Calculated properties

crystal  space group  case  functional  remark  result  experiment
NaPbIrH6  #216  -  DFT-PBEsol  doubtful  hole conductivity effective mass (directional harmonic mean) 2.223 m_0  -
Ru7CoAl8  #65  -  mBEEF  -  mean density of states in a window of roughly ±0.4 eV centred on E_F 0.690 states/eV per atom  -
ZrMoSeTe3  P3m1  I substituting for Te (site 3 of 3), 1 in 12  HSE03  -  mean density of states in a window of roughly ±0.4 eV centred on E_F 0.311 states/eV per atom  -
V5Cr4Zn  P4/mmm  (110) surface, 8.2 Å film  HISS  -  work function Φ 4.90 eV  -
Rb2SiS3  #12  point defect Ge_Si, sublattice concentration 1/6  hybrid DFT (HSE06)  -  calculated widest DOS gap near the Fermi level E_F 3.696 eV; calculated E_gap (HOMO-LUMO) 3.696 eV  -
Sr2PtI  #11  point defect Va_I^{×}, 32-atom simulation cell  DFT (LDA)  -  mean density of states in a window of roughly ±0.4 eV centred on E_F 0.403 states/eV per atom  -
Ti6InSb2 (10-10) surface  #189  6.3 Å thick film  DFT-PBEsol  -  work function Φ 4.10 eV  -
Ni3Ga2Al (110) surface  #123  4.0 Å thick film  r²SCAN+rVV10  doubtful  mean density of states in a window of roughly ±0.2 eV centred on E_F 0.613 states/eV per atom  -
Ir2RhGa4  #139  -  DFT (r2SCAN)  -  mean density of states in a window of roughly ±0.4 eV centred on E_F 0.403 states/eV per atom  -
BaPtAs2O8  #12  point defect Sn_As, sublattice concentration 1/6  RS-DDH  doubtful  calculated widest DOS gap near the Fermi level E_F 2.347 eV  -
Y2ZnSn  P21/m  (001) surface, 7.9 Å film  DFT (r2SCAN)  -  work function Φ 2.64 eV  -
ZrAu2Ga  #225  -  r²SCAN+rVV10+SOC  -  mean Fermi speed 7.565 10⁵ m/s  -
ZrTi3Fe4  P4/mmm  -  DFT (r2SCAN)  -  mean density of states in a window of roughly ±0.4 eV centred on E_F 0.399 states/eV per atom  -
HfPo  P63/mmc  neutral Po vacancy, 36-atom cell, Hf-rich  DFT (r2SCAN)  -  E_f 0.42 eV  -
Sc3Ir2Co  P-3m1  (10-10) surface, 3.9 Å film  MACE-MPA-0 (machine-learned potential)  -  surface energy per unit area 1.59 J/m²  -
HfPtSi  #11  point defect Pt_i^{×}, relative to the pure elements, supercell of 36 atoms  DFT-PBEsol  -  E_f 3.92 eV  -
cobalt(II) selenide (CoSe)  #164  -  rVV10  -  mean density of states in a window of roughly ±0.4 eV centred on E_F 1.065 states/eV per atom  -
SrRuGe3  #194  -  PET-OMat-S (machine-learned potential)  -  elastic tensor component C44 40.02 GPa; ν (Hill average) 0.266; v_L (polycrystal) 4.772 km s⁻¹; transverse sound velocity v_t of the polycrystalline aggregate 2.696 km s⁻¹; elastic Debye temperature θ_D 329.6 K  -
CaF2  Pnma  Ba substituting for Ca, 12.5% Ba  DFT (r2SCAN)  -  calculated widest DOS gap near the Fermi level E_F 8.284 eV; calculated E_gap (HOMO-LUMO) 8.284 eV  undoped CaF2 (Fm-3m): band gap = 12.5 eV
Cu2SiS3  #8  point defect Se_S (next to 3 Cu and 1 Si), sublattice concentration 1/18  evGW0@r²SCAN  -  calculated widest DOS gap near the Fermi level E_F 1.901 eV; calculated E_gap (HOMO-LUMO) 1.901 eV  undoped Cu2SiS3 (Cc): band gap = 2.56 eV (powder)
Pt2AgSe4  #10  point defect Va_Pt^{×} (site 2 of 3), relative to the pure elements, supercell of 28 atoms  hybrid DFT (HSE06)  doubtful: it includes the strain energy of another functional's geometry  E_f 2.88 eV  -
RhPt2Cu2Ni3  #12  -  MACE-MPA-0 (machine-learned potential)  -  incompressibility 200 GPa  -
BaSr3Pd (100) surface  #107  9.1 Å thick film  DFT (r2SCAN)  -  mean density of states in a window of roughly ±0.2 eV centred on E_F 0.696 states/eV per atom  -
Ta9VGe6  Amm2  neutral Ta vacancy (next to 5 Ge, 8 Ta and 2 V), 32-atom cell, from the pure elements  r²SCAN+SOC  doubtful: it includes the strain energy of another functional's geometry  E_f 1.95 eV  -
Cd2Hg4S3Se3  #8  -  PET-MAD-S 1.6 (machine-learned potential)  -  V/N 27.6 A^3/atom  -
MgZn3Sn2O8  #12  point defect Va_O^{×} (next to 1 Mg, 2 Sn and 1 Zn), relative to the pure elements, supercell of 28 atoms  MACE-MPA-0+D3(BJ) (machine-learned potential)  -  E_f 5.19 eV  -
HfNiGa  P-62m  -  DFT (r2SCAN)  -  lattice parameter a 6.819 Å; unit cell dimension c 3.388 Å  -
Ta3NbC  #12  -  DFT (r2SCAN)  -  E_f -0.35 eV atom⁻¹  -
Ba3Sr2In4  P-3m1  (10-11) surface, 18.4 Å film  DFT-PBEsol  -  work function Φ 2.42 eV  -
tantalum phosphide (TaP)  #109  -  DFT (r2SCAN)  -  calculated band gap 0.00 eV  band gap = 0 eV (metallic, no gap)
Y4SiSeS2  #10  point defect N_S (site 1 of 2), dopant: N, 12.5%  DFT-PBEsol  -  mean density of states in a window of roughly ±0.4 eV centred on E_F 0.312 states/eV per atom  -
Sn4AsTe2S  #10  point defect Va_Sn^{×} (next to 1 As, 2 S and 3 Te), 32-atom simulation cell  r²SCAN+rVV10  -  mean density of states in a window of roughly ±0.4 eV centred on E_F 0.404 states/eV per atom  -